[PBE+D3] Cr1 Ge2 Li1 O6 in P21/c: spin magnetic moment μ_S on the chromium atom = 2.30 Bohr magnetons; vs experiment: ordered moment = 2.33 μB (monoclinic pyroxene, low-temperature, powder, for Cr, neutron diffraction)
[PBE0] Cl1 In1 S4 Sb2 in C2/m, r2SCAN+rVV10 optimized structure: computed band gap = 2.8 eV; vs experiment: band gap = 1.8 eV (UV-vis diffuse reflectance)
[RPBE] monoclinic EuPO4: ΔH_f = -2.5 eV/atom; vs experiment: formation enthalpy = -1870 kJ/mol (powder, 298 K, oxide melt solution calorimetry)
[optB88-vdW] diaspore (AlO(OH)) in Pnma: cell volume per atom = 8 A^3/atom; vs experiment: volume = 7.38 Å³/atom (diffraction)
[vdW-DF2] β-PdH (remark: from a calculation that gave no moduli): C11 = 118 GPa, C12 = 129 GPa, C13 = 129 GPa, C33 = 118 GPa, C44 = 43.3 GPa, C66 = 43.3 GPa
[LDA] Cs2 O12 Te1 W3 in P63: ε_∞ = 4.78
[vdW-DF-cx] zircon GdVO4: spin magnetic moment μ_S on the gadolinium atom = 6.82 Bohr magnetons
[vdW-DF3-opt2] α-BeCl2: lattice constant a = 5.105 Å, lattice constant b = 9.630 Å, c-axis length = 5.208 Å; vs experiment: a = 5.285, b = 9.807, c = 5.227 Å (diffraction, on the paper's own axes)
[OFR2] Ge3 V5 in I4/mcm: ΔH_f = -0.4 eV/atom; vs experiment: formation enthalpy = -331.8 kJ/mol (tetragonal, 298 K)
[vdW-DF2] Te2 W1 in Pmn21: cell volume per atom = 30 A^3/atom
[optB86b-vdW] GdIr2 in Fd-3m: cell volume per atom = 18 A^3/atom; vs experiment: volume = 17.93 Å³/atom (diffraction)
[r2SCANh] orthorhombic NdFeO3 (remark: 4f moments left out): spin magnetic moment μ_S on the iron atom = 3.93 Bohr magnetons; vs experiment: ordered moment = 4.57 μB (for Fe, 43 K)
[PBE+D3] spinel ZnCo2O4: cell volume per atom = 10 A^3/atom
[r2SCANh] B3 Ca4 Gd1 O10 in Cm: lattice constant a = 8.065 Å, lattice constant b = 15.976 Å, c-axis length = 3.550 Å, angle β between lattice vectors a and c = 101.32 degrees; vs experiment: a = 8.105, b = 16.032, c = 3.56 Å (295 K, powder XRD, on the paper's own axes)
[r2SCANh] C16 Zr2Ni: spin magnetic moment μ_S on the nickel atom = 0.00 Bohr magnetons
[LAK] β-Ga2O3, single point on the r2SCAN geometry: computed min. direct gap = 3.30 eV; vs experiment: smallest direct gap = 4.9 eV (β, ARPES)